Calculated properties

AlMg2SbN4 (space group Pmn21, #31), +1.5% uniaxial strain along [001], other dimensions held; r²SCAN; calculated electronic band gap 2.15 eV
BiPbPO6 (space group P312, #149), on the lattice of BaBiPO6; r²SCAN; elastic stiffness constant C33 96.46 GPa; elastic stiffness constant C44 20.63 GPa; Poisson's ratio (Hill) 0.330; longitudinal wave speed c_L in a polycrystal 4.238 km/s; shear sound speed (polycrystalline) 2.133 km/s; Debye temperature (elastic) 291.2 K
SiSe2 (space group P21/c); r²SCAN; average volume per atom 26.7 Å³/atom [experiment: SiSe2 (Ibam): volume 28.25 Å³/atom (diffraction)]
In2BiS (space group R-3m); LDA; average volume per atom 25.3 Å³/atom
AgTiGe2 (space group P4/nmm, #129); PET-MAD-S 1.6 (machine-learned potential); heat of formation -0.20 eV/atom
Mn2FeNi9 (space group P-3m1); HSE06; density of electronic states g(E) within roughly 0.4 eV on either side of the Fermi level 0.217 states/eV per atom; spin polarization P close to the Fermi level -3.61 %; max. atomic spin moment m_s 3.940 μB
ZnCoBa2O2S2 (space group P3m1, #156), on the lattice of Sr2CoZnO2S2; optB88-vdW; net magnetic moment μ 0.38 μ_B/atom
Pt4Fe3Si (space group I4/mmm, #139); GGA-PBEsol; heat of formation -0.29 eV/atom
AlPd6Hf (space group Cmmm, #65), Cmmm order; PET-MAD-S 1.6 (machine-learned potential); shear sound speed (polycrystalline) 2.469 km/s; Debye temperature (elastic) 331.7 K
Al3Ga4P3As4 (space group Imm2, #44); GW (G0W0@r2SCAN); calculated electronic band gap 1.98 eV
Pt8Zr (space group I4/mmm), on the lattice of Pt8Al; GGA-PBEsol; density of electronic states g(E) within roughly 0.2 eV on either side of the Fermi level 0.861 states/eV per atom
NiB4 (space group R-3m), -1.6% biaxial strain in the (0001) plane; LDA; density of electronic states g(E) within roughly 0.2 eV on either side of the Fermi level 0.167 states/eV per atom; elastic strain energy 4.839 meV/atom; average in-plane normal stress (+ tensile, − compressive) -7.001 GPa
Co8Ru (space group I4/mmm, #139); r²SCAN; net magnetic moment μ 1.83 μ_B/atom
SO2 (sulfur(IV) oxide) (space group P1, #1); LDA; average volume per atom 13.4 Å³/atom [experiment: SO2 (Aea2): volume 18.45 Å³/atom (143 K, diffraction)]
CaPdGe (space group P21/c); GGA-PBEsol; Debye temperature (elastic) 266.3 K
Al2Mn3B2 (space group Cmmm, #65), spins alternating (100) planes; TASK; density of electronic states g(E) within roughly 0.4 eV on either side of the Fermi level 0.382 states/eV per atom; max. atomic spin moment m_s 3.104 μB
GaCd2CuSe4 (space group Pmn21, #31); evGW@r2SCAN; photon energy at which the absorption coefficient reaches 10 μm⁻¹ 2.538 eV; R(589 nm) 22.98 %; index of refraction n for 589 nm light 2.818; index of refraction n for 193 nm light 2.201; absorption index k at 193 nm 1.685
Al5Zn3Sr2 (space group P-4m2, #115), +1.5% biaxial strain in the (110) plane; GGA-PBEsol; elastic strain energy 3.040 meV/atom; average in-plane normal stress (+ tensile, − compressive) 1.667 GPa
PbZnH6 (space group R-3m, #166); RPA@r2SCAN; heat of formation 0.72 eV/atom
TaCo2 (space group I4/mmm); LAK; density of electronic states g(E) within roughly 0.2 eV on either side of the Fermi level 0.496 states/eV per atom; mean Fermi velocity ⟨v_F⟩ 3.596 10⁵ m/s; spin polarization P close to the Fermi level -21.06 %; max. atomic spin moment m_s 1.739 μB
CrSi2-type Al2W, at 6 GPa; PET-MAD-S 1.6 (machine-learned potential); average volume per atom 14.6 Å³/atom
NiTa2TiSi4 (space group Pm, #6); GAM; density of electronic states g(E) within roughly 0.2 eV on either side of the Fermi level 0.376 states/eV per atom
GaHgCdCuS4 (space group I-4, #82); evGW0@r2SCAN; calculated lowest direct band-gap energy E_dir 0.990 eV
Cu2BaS2 (space group I4/mmm, #139), +1.5% uniaxial strain along [110]; GW (G0W0@PBE); calculated electronic band gap 0.90 eV [experiment: unstrained Cu2BaS2 (phase not stated): band gap 2.3 eV]